1. Ca₃InO (space group Pm-3m): HSE (remark: without LO-TO splitting) highest-frequency Γ mode without LO–TO splitting 275 cm^-1
2. gamma-caesium lead iodide, -1.6% uniaxial strain parallel to [100]: GGA-PBEsol (remark: without LO-TO splitting) highest-frequency Γ mode without LO–TO splitting 116 cm^-1
3. Mg₂CuIn (space group Cmmm): PET-OMat-S (machine-learned potential) (remark: without LO-TO splitting) highest-frequency Γ mode without LO–TO splitting 305 cm^-1
4. zirconium monotelluride (space group P4/nmm), +1.2% equibiaxial strain in (001): rVV10 (remark: without LO-TO splitting) highest-frequency Γ mode without LO–TO splitting 187 cm^-1
5. 15R-silicon carbide, +1.6% strain along the [11-20] axis, no transverse cell relaxation: r²SCAN (remark: without LO-TO splitting) highest-frequency Γ mode without LO–TO splitting 935 cm^-1 [experiment: unstrained SiC (15R, R3m): highest zone-centre phonon = 965 cm⁻¹ (Raman)]
6. AlInGa₂N₂As₂ (space group Pm), +4.5% equibiaxial strain in (001): GGA-PBEsol (remark: without LO-TO splitting) highest-frequency Γ mode without LO–TO splitting 530 cm^-1
7. Cd₂Zr₃O₈ (space group C2/m), -2.4% strain along the [001] axis, no transverse cell relaxation: GGA-PBEsol (remark: without LO-TO splitting) highest-frequency Γ mode without LO–TO splitting 667 cm^-1
8. KBaHgBi (space group F-43m): GGA-PBEsol (remark: without LO-TO splitting) highest-frequency Γ mode without LO–TO splitting 120 cm^-1
9. MgAg2TiS4 (space group I-42m): SevenNet-l3i5 (machine-learned potential) (remark: without LO-TO splitting) highest-frequency Γ mode without LO–TO splitting 387 cm^-1
10. zinc(II) selenide (space group P4₂/mnm): r²SCAN (remark: without LO-TO splitting) highest-frequency Γ mode without LO–TO splitting 229 cm^-1 [experiment: ZnSe (zinc blende, F-43m): highest zone-centre phonon = 205 cm⁻¹ (powder, 300 K, Raman scattering)]
11. LaScInN₃ (space group P2/m): GGA-PBEsol (remark: without LO-TO splitting) highest-frequency Γ mode without LO–TO splitting 586 cm^-1
12. 1T-hafnium disulphide (space group P-3m1), 4 GPa: rVV10 (remark: without LO-TO splitting) highest-frequency Γ mode without LO–TO splitting 344 cm^-1 [experiment: HfS2 (1T, P-3m1) at ambient pressure: highest zone-centre phonon = 340.2 cm⁻¹ (300 K, Raman scattering)]
13. Mg₆TiO₈ (space group Fm-3m), +1.5% strain along the [001] axis, no transverse cell relaxation: DFT-LDA (remark: without LO-TO splitting) highest-frequency Γ mode without LO–TO splitting 663 cm^-1
14. Na₃Hg₂In₃Te₈ (space group P-4): GGA-PBEsol (remark: without LO-TO splitting) highest-frequency Γ mode without LO–TO splitting 180 cm^-1
15. W2Co (space group I4/mcm): HSE (remark: without LO-TO splitting) highest-frequency Γ mode without LO–TO splitting 389 cm^-1
16. 2H-YCuO2 (space group P63/mmc), +0.8% biaxial strain in the (10-10) plane: GGA-PBEsol (remark: without LO-TO splitting) highest-frequency Γ mode without LO–TO splitting 716 cm^-1
17. Rb₂MgSiSe₄ (space group I-42m), at the lattice parameters of Rb₂MgSiS₄: MACE-MPA-0 (machine-learned potential) (remark: without LO-TO splitting) highest-frequency Γ mode without LO–TO splitting 409 cm^-1
18. Zn₄SSeTe₂ (space group P3m1): r²SCAN (remark: without LO-TO splitting) highest-frequency Γ mode without LO–TO splitting 306 cm^-1
19. GdInAl3 (space group I4mm): SevenNet-l3i5 (machine-learned potential) (remark: not the ground state; without LO-TO splitting) highest-frequency Γ mode without LO–TO splitting 353 cm^-1
20. Ti₂Ag₃ (space group C2/m): EAM (force field) (remark: without LO-TO splitting) highest-frequency Γ mode without LO–TO splitting 241 cm^-1
21. NaCaLaBr₆ (space group P3), -0.75% equibiaxial strain in (11-20): GGA-PBEsol (remark: without LO-TO splitting) highest-frequency Γ mode without LO–TO splitting 149 cm^-1
22. CoPd2In2 (space group P3m1): HSE (remark: doubtful; without LO-TO splitting) highest-frequency Γ mode without LO–TO splitting 209 cm^-1
23. CoPdSn₄ (space group P4/mmm): HSE03 (remark: without LO-TO splitting) highest-frequency Γ mode without LO–TO splitting 189 cm^-1
24. PtTiCuAl (space group P4₂/mmc): HSE (remark: doubtful; without LO-TO splitting) highest-frequency Γ mode without LO–TO splitting 363 cm^-1